First-principles data

Formula	Space group	System	Method	Remark	Result	experiment
wurtzite CdSe	P63mc	-0.8% biaxial strain in the (11-20) plane	GGA-PBE	-	computed bandgap energy 0.55 eV	unstrained CdSe (P63mc): band gap = 1.74 eV (300 K)
orthorhombic SrCl<sub>2</sub>	Pnnm	lattice parameters set to CaCl<sub>2</sub> values	GGA-PBEsol	-	wavenumber of the lowest-lying optical phonon at the Brillouin zone centre (negative if imaginary) -34.06 cm⁻¹; average ε<sub>∞</sub> 2.976; static refractive index n(0) averaged over directions 1.725	unstrained SrCl2 (Fm-3m): electronic permittivity = 2.86 (Lorentz-oscillator analysis of infrared reflectivity), refractive index = 1.65 (at 589 nm)
hexagonal SiGe	P-6m2	(10-10) in-plane biaxial strain of -1%	GGA-PBE	without LO-TO splitting	highest optical phonon frequency at Γ 465 cm⁻¹	Si0.5Ge0.5 (diamond-type random alloy, Fd-3m): highest zone-centre phonon = 490 cm⁻¹ (film, 300 K, Raman scattering)
rhombohedral InGaCuO<sub>4</sub>	R3m	under uniaxial strain of -2% in the [0001] direction	SevenNet-l3i5 (machine-learned potential)	-	mean atomic volume 11.9 Å³/atom	-
rhombohedral MgZnO<sub>2</sub>	R-3m	biaxially strained by -4.5% in the (0001) plane, cell otherwise fixed	HSE06@PBE	-	computed lowest direct band-gap energy E<sub>dir</sub> 5.529 eV	MgZnO2 (alloy, P63mc): band gap = 4.5 eV (film)
tetragonal RbCuTiN<sub>2</sub>	P-4m2	-	SCAN	-	computed lowest direct band-gap energy E<sub>dir</sub> 1.418 eV	-
cubic Mg<sub>4</sub>TeSe<sub>3</sub>	P-43m	-	GGA-PBEsol	-	wavenumber of the lowest-lying optical phonon at the Brillouin zone centre (negative if imaginary) 64.56 cm⁻¹; average ε<sub>∞</sub> 5.002	-
rhombohedral GaAl<sub>3</sub>Se<sub>6</sub>	R-3	-	SevenNet-l3i5 (machine-learned potential)	-	mean atomic volume 22.2 Å³/atom	-